Calculated properties

compound & symmetry & system & theory & remark & result & experimental value \\
\hline
ZnGa2Te2Se2 & C2 & - & r2SCAN meta-GGA & - & cell volume per atom 27.6 Å³ per atom & - \\
GaAl$_{3}$N$_{2}$P$_{2}$ & Pm & +1.5% uniaxial strain along [001] & GW (G0W0 from HSE06) & - & calculated minimum direct energy gap 2.131 eV & - \\
MgSiPAs & I2$_{1}$2$_{1}$2$_{1}$ & - & DFT-LDA & - & average electron effective mass 0.32 m₀ & - \\
Ca-Sc-Li-Ga compound CaScLi$_{2}$Ga$_{2}$ & P-3m1 & +3% biaxial strain in the (0001) plane & HSE06 hybrid DFT & - & calculated bandgap 0.00 eV & - \\
IrRh5Ni3 & P31m & on the lattice of Co5IrNi3 & r2SCAN meta-GGA & doubtful: two programs disagree under PBEsol & electronic DOS in a window of about ±0.2 eV centered on the Fermi energy 1.224 states/eV per atom & - \\
Sc$_{4}$CS$_{2}$ & Cmmm & - & r2SCAN meta-GGA & - & electron-phonon interaction constant lambda 0.265; electron mean free path at room temperature 7.290 nm & - \\
sodium monosulfide & P4$_{2}$/mnm & - & r2SCAN meta-GGA & - & cell volume per atom 27.1 Å³ per atom & Na2S (Fm-3m): volume = 23.39 Å³/atom (diffraction) \\
Hf-Zr-Zn compound HfZr$_{3}$Zn$_{4}$ & Im-3m & - & DFT (PBEsol) & without LO-TO splitting & highest Γ-point phonon frequency 258 cm⁻¹ & - \\
Sc$_{4}$AsSb$_{3}$ & Cmmm & - & r2SCAN meta-GGA & - & formation energy per atom -1.23 eV/atom & - \\
Pb$_{7}$S$_{5}$Se$_{2}$ & R3m & - & DFT (PBEsol) & - & elastic constant C$_{44}$ 13.89 GPa & - \\
Y2AgSn & P4/mmm & - & HSE06 hybrid DFT & - & lowest optical-branch frequency at the BZ center (negative for an imaginary mode) 43.23 cm⁻¹ & - \\
BaSrCa$_{2}$Ni$_{4}$Si$_{4}$ & I4mm & - & rSCAN & - & electronic DOS in a window of about ±0.4 eV centered on the Fermi energy 0.654 states/eV per atom & - \\